Formula; Symmetry; System; Method; Remark; Result; measured
NiMnSTe; R3m; neutral Mn antisite on the Te site, 28-atom supercell, referenced to the pure elements; optPBE-vdW; doubtful: it includes the strain energy of another functional's geometry; ΔE_f 1.61 eV; -
TaMo2Se3S3; Cm; -; r2SCAN+D3(BJ); -; formation energy -0.96 eV/atom; -
Al₂ZnAu₂; Pmmn; (0 1 0) slab, 6.5 Å slab; SOGGA; doubtful; DOS near E_F (about ±0.2 eV) 0.245 states/eV per atom; -
ordered Mg₀.₅Zn₀.₅S₀.₂₅Se₀.₂₅Te₀.₅; P4̄; -; MACE-MPA-0+D3(BJ) (machine-learned potential); -; "c44 25.78 GPa; highest zone-center phonon frequency of the computed cell 346.3 1/cm; Hill-averaged Poisson ratio 0.338; polycrystalline longitudinal sound velocity 4.190 km/s; aggregate shear-wave velocity V_S 2.073 km/s; Debye temperature from elastic constants 232.7 K"; -
RuMo₄Ti₃N₈; Cm; neutral Ti-site vacancy (site 2 of 3), 32-atom simulation cell; hybrid DFT (HSE06); -; DOS near E_F (about ±0.4 eV) 0.241 states/eV per atom; -
WTaSi₄; P4/mmm; (1 1 0) slab, 4.6 Å slab; hybrid DFT (HSE06); doubtful: it includes the strain energy of another functional's geometry; E_surf 2.40 J/m^2; -
AlY₃C; Pm3̄m; Hg replacing Al, 1 out of 8; DFT-LDA; doubtful; "total spin magnetic moment of the cell 0.000 μ_B; maximum local spin moment 0.000 μ_B"; -
SnO2; P-3m1; sheet, 1 layer; HSE06@PBE; -; computed band gap E_g 4.42 eV; bulk SnO2 (rutile, P42/mnm): band gap = 3.8 eV (powder, UV-vis-NIR diffuse reflectance)